Simulation summary

crystal  space group  case  functional  remark  result  measured
VCuNi  P-6m2  -  optB86b-vdW  -  formation energy 0.04 eV per atom  -
TaRh2Al  P4/mmm  -  WC  -  density of states within about 0.2 eV of the Fermi level 0.504 states/eV per atom; mean Fermi velocity 5.951 10⁵ m/s  -
SrZn2  Cmmm  -  r2SCAN+D3(BJ)  doubtful: the cell's symmetry or starting geometry may have kept it from a lower structure  density of states within about 0.4 eV of the Fermi level 0.663 states/eV per atom  -
Mg2Cd2Zn2Te5S  C2  -  SevenNet-0 (machine-learned potential)  -  volume 31.4 Å³ per atom  -
SrAu2GaSn  Imm2  -  PBEsol  without LO-TO splitting  highest zone-center phonon 215 cm⁻¹  -
AgSc3As2Se2  P-4m2  -  r2SCAN  -  volume 27.9 Å³ per atom  -
Sc5FeSe6  P-31m  -  PET-OMat-S (machine-learned potential)  not the ground state  elastic constant C44 54.76 GPa; Poisson's ratio (Hill average) 0.288; longitudinal speed of sound in a polycrystal 4.892 km/s; transverse speed of sound in a polycrystal 2.667 km/s; elastic Debye temperature 323.7 K  -
Rh2Cu3Al3  P-62m  -  HSE06  -  density of states within about 0.2 eV of the Fermi level 0.220 states/eV per atom  -
CsTl2NbTe4  I-42m  -  PBEsol  -  static dielectric constant 16.0  -
SrCa3Ge4  Cm  ε_[100] = -2%, uniaxial  HSE06  -  volume 25.7 Å³ per atom  -
Mg2Si2PSbAs2  C2  -  OFR2  -  volume 23.9 Å³ per atom  -
MgCdSe2  P-4m2  -  LDA  -  energy of mixing from MgSe and CdSe in the F-43m structure 1.581 meV/atom  -
AuAg2In  I-4m2  -  PBEsol  -  density of states within about 0.2 eV of the Fermi level 0.295 states/eV per atom; mean Fermi velocity 12.39 10⁵ m/s; shear modulus (Hill average) 25.40 GPa; Young's modulus (Hill average) 71.02 GPa; elastic constant C11 136.2 GPa; elastic constant C12 99.12 GPa  -
Y10PN  P2/m  +2% biaxial strain in the (001) plane  PET-OMat-S (machine-learned potential)  -  energy relative to the unstrained cell 7.259 meV/atom; mean in-plane stress, positive in tension 1.971 GPa  -
Co2MnFe  P4/mmm  -  r2SCAN+rVV10  doubtful  energy of mixing from CoFe and CoMn in the Pm-3m structure -30.31 meV/atom  -
Te2O2I7Br  P1  -  rVV10  -  lowest optical phonon at the zone centre (negative if imaginary) 15.41 cm⁻¹  -
NbZnIn2  P4/mmm  -  LDA  -  formation energy 0.04 eV per atom  -
BaMg3Te4  P63/mmc  -  PBEsol  -  static dielectric constant 21.3  -
SrSc2O4  Ama2  -  SevenNet-0 (machine-learned potential)  -  lowest optical phonon at the zone centre (negative if imaginary) -42.83 cm⁻¹  -
Sn3Si5  R3m  same cell size and shape as Ge3Si5  HSE06  -  density of states within about 0.2 eV of the Fermi level 0.161 states/eV per atom  -
MnRu2Al  R-3m  -  MS2  -  magnetic moment 0.00 μB per atom  -
Ir2CdAl  Cmmm  -  r2SCAN  -  lattice constant a 4.262 Å; lattice constant b 4.266 Å; lattice constant c 6.586 Å; density 14.53 g/cm³; mean distance to the nearest neighbour 2.634 Å; mean distance from Al to its 8 nearest neighbours 2.571 Å  -
Si2Sb2Te5Se  P1  -  rVV10  -  formation energy -0.13 eV per atom  -
Li3MoS3F3  R3  -  r2SCAN  -  electron effective mass 1.01 electron masses  -
MgHfIrGa  F-43m  -  HSE06  -  bulk modulus 161 GPa  -
PbZnSe2  Pmn21  -  PET-OMAD-S (machine-learned potential)  -  shear modulus (Hill average) 13.28 GPa; Young's modulus (Hill average) 34.19 GPa; Poisson's ratio (Hill average) 0.288; longitudinal speed of sound in a polycrystal 2.580 km/s; transverse speed of sound in a polycrystal 1.409 km/s; elastic Debye temperature 156.5 K  -
ScIn3AlN5  R3m  [1-100] axis strained by +3%, remaining dimensions unchanged  DD-RSH-CAM  -  calculated smallest direct gap 1.478 eV  -
NbW  Fd-3m  -2% uniaxial strain along [001]  HSE06  -  calculated band gap 0.00 eV  -
Cd2Zn3Se5  R3m  -  HSE06  -  calculated band gap 1.75 eV  -
AgSn4  Ccce  -  WC  doubtful  density of states within about 0.2 eV of the Fermi level 0.480 states/eV per atom  -
NiGe  Pmmn  -  PET-MAD-S 1.6 (machine-learned potential)  -  volume 13.0 Å³ per atom  NiGe (Pnma): volume 13.40 Å³/atom (diffraction)
ScHfTi2N4  P2/m  -  r2SCAN  -  phonon-limited resistivity at 300 K 21.0 μΩ cm  -